Calculated properties

Formula; Space group; Case; observed; Method; Remark; Result
barium carbide; R-3m; -; BaC2 (I4/mmm): density 3.9 g/cm³ (X-ray density); HSE06+D3; -; "theoretical minimum direct band gap 3.12 eV; theoretical band gap in the presence of spin-orbit coupling 2.50 eV; ρ 4.86 g/cm3; formation energy with respect to competing phases 147 meV atom⁻¹"
LiCa2IBr2ClF; P-1; -; -; r²SCAN+rVV10; -; theoretical Eg 5.14 eV
Ni2Se3(2-1-14) surface; P-31c; slab: large; -; RPBE; -; "adsorption energy of atomic oxygen at the GGA-RPBE level 1.55 eV; DFT-RPBE OOH adsorption energy 4.08 eV; difference in adsorption energy (O minus OOH) calculated with the RPBE functional -2.54 eV"
AgMgBeAlTe4; Pc; -; -; derived from a search for surface states (r²SCAN+rVV10); -; surface-to-bulk band gap ratio (semilocal DFT) 98 %
Ba2Mo2O4(OH)F7; P-1; -; -; r2SCAN; -; total magnetic moment per atom 0.00 μB per atom
cadmium silicon phosphide chalcopyrite; -; -; -; r²SCAN+rVV10; -; total magnetic moment per atom 0.00 μB per atom
KMo2(PO4)3; C2; -; -; r²SCAN+U; -; total magnetic moment per atom 0.00 μB per atom
Sr6Ni2MnMo3O18; P-1; -; -; r2SCAN; -; incompressibility 146 GPa
AcO; P-3m1; -; -; r²SCAN+rVV10; -; ΔHf -2.97 eV atom⁻¹
BaAsO3; P21/c; -; -; r2SCAN; -; volume per atom 19.2 Å³/atom
Mg7Al2W4Mo4N18H2; P-3m1; -; -; r²SCAN+rVV10; -; ΔHf -1.09 eV atom⁻¹
NdHTe; P4/nmm; -; -; r²SCAN+rVV10; 4f moments left out; total magnetic moment per atom 0.00 μB per atom
Sr3Al10Si2(31-3) surface; C2/m; -; -; r2SCAN; -; surface energy 0.74 J/m2
ZrNi3P3; I4/mmm; -; -; r2SCAN; -; volume per atom 13.6 Å³/atom
ordered Ba0.25Sr0.75Te0.5Se0.5; P4/nmm; -; -; HSEsol; -; volume per atom 34.5 Å³/atom
ordered In0.5Ga0.5As; Pna21; neutral In vacancy (VIn); -; r2SCAN; -; ΔM_tot per vacancy 0.00 Bohr magnetons
AgP3O8; P-1; -; -; HSE06; -; "theoretical minimum direct band gap 4.79 eV; theoretical band gap in the presence of spin-orbit coupling 4.43 eV"
Zn2(NH2)F3(102) surface; P21; -; -; r2SCAN; -; surface energy 0.35 J/m2
Y2Pd(210) surface; Pnma; -; -; r2SCAN; -; surface energy 1.12 J/m2
GaAl2Te3; C2/m; Sb on Te's site; -; the study of a defect (r²SCAN+rVV10, along one configuration coordinate); -; "room-temperature linewidth of the acceptor emission band 0.30 eV; Huang-Rhys factor of the defect 14.1"
BaSrMg4Mn2Rh3Pd4; Cm; -; -; r²SCAN+rVV10; -; "highest magnetic moment on any atom 3.96 Bohr magnetons; spontaneous magnetization 0.00 T; magnitude of the spin polarisation P at the Fermi energy 0.00 %; energy by which FM order is favored over the best competing order -31 meV per magnetic atom"
Be13Sb; Fm-3c; -; -; r2SCAN; -; total magnetic moment per atom 0.00 μB per atom
trirutile-type Al2TeO6; -; -; -; r²SCAN+rVV10; -; "ρ 5.36 g/cm3; formation energy with respect to competing phases -131 meV atom⁻¹; E_coh per atom 5.46 eV atom⁻¹"
Mg2MoO4; Fd-3m; -; -; r²SCAN+U; -; incompressibility 163 GPa
Y17Zr20N40; R3m; -; -; r2SCAN; -; volume per atom 13.6 Å³/atom
indium antimonate; P4/m; -; -; PBEsol; -; total magnetic moment per atom 0.00 μB per atom
ordered Hf0.8Ti0.2C; I4/m; O as a dilute alloying solute; -; r2SCAN; -; "C-site substitutional solution enthalpy of O -5.63 eV; enthalpy of solution of O substituting for C at the solubility limit -0.34 eV; change in supercell volume on replacing one carbon atom with oxygen -0.4 Å³"
Zr5InB8Bi; P3m1; -; -; r²SCAN+rVV10; -; ΔHf -0.90 eV atom⁻¹
Cs2MnAl(CN)6; Fm-3m; -; -; r²SCAN+rVV10; -; "shear elastic modulus 27 GPa; elastic modulus 72 GPa"
Ti20SbS36; P-3m1; -; -; r2SCAN; -; "average surface energy of the equilibrium crystal shape 0.19 J/m2; fractional area of the dominant set of symmetry-equivalent faces on the Wulff polyhedron 65 %; flatness of the equilibrium crystal shape 4.48; elongation ratio of the Wulff shape 1; degree of sphericity of the equilibrium crystal habit 0.61; energy of formation for a particle 5 nanometres in size -1.458 eV atom⁻¹"
Ba6CuSb2; P-62m; -; -; r2SCAN; -; "shear elastic modulus 11 GPa; elastic modulus 27 GPa"
thorium diselenide; Pnma; -; volume 25.41 Å³/atom (diffraction); r²SCAN+rVV10; -; volume per atom 25.4 Å³/atom